First-principles data

Formula & Symmetry & Case & Theory & Remark & Computed VBM–CBM gap [eV] & expt. \\
\hline
rhombohedral HgSSb$_{4}$Sc$_{4}$ & R3m, rhombohedral & - & HSE & - & 1.28 & - \\
CoPdAgIn intermetallic & Pmmm, No. 47 & - & vdW-DF-C09 & doubtful: it relaxed to a cell whose proportions differ from the given one's by over 8% & 0.00 & - \\
ordered Sc$_{0.5}$Al$_{0.5}$N & R3m, No. 160 & -3% (11$\bar{2}$0) biaxial strain, out-of-plane dimension fixed & MVS & - & 3.57 & - \\
AuCd$_{4}$ intermetallic & I4/mmm, No. 139 & - & optB88-vdW & - & 0.00 & - \\
Y4AgAl3 & Pmmm & - & HSE & - & 0.00 & - \\
open-framework elemental silicon (Si24) & - & (010) in-plane biaxial strain of +1% & HSE & - & 1.01 & unstrained Si (Cmcm): band gap = 1.29 eV (powder, optical absorption edge) \\
pyrite-type silicon(IV) oxide & Pa$\bar{3}$, No. 205 & at 6 GPa & PBE0 & - & 7.69 & SiO2 (quartz, P3121) at ambient pressure: band gap = 9.0 eV (approximate) \\
LiNbO3-type zinc metagermanate & - & shear strain of +3.6% between the [1$\bar{1}$00] and [11$\bar{2}$0] directions & HSE & - & 3.63 & - \\
LiZrRhSn & F-43m & -2.25% biaxial strain in the (001) plane & HSE & - & 1.79 & - \\
vanadium(IV) carbide & Cmcm, No. 63 & at the lattice parameters of VB & GGA-PBEsol & - & 0.00 & unstrained VC (NaCl type, Fm-3m): band gap = 0 eV (a metal, no gap) \\
InSb$_{2}$S & P$\bar{1}$, No. 2 & at the lattice parameters of InSb$_{2}$Se & HSE & - & 0.94 & - \\
ordered Ga$_{0.75}$Al$_{0.25}$P$_{0.5}$As$_{0.5}$ & Fmm2, No. 42 & - & TM & doubtful: the cell isn't fully relaxed & 1.21 & - \\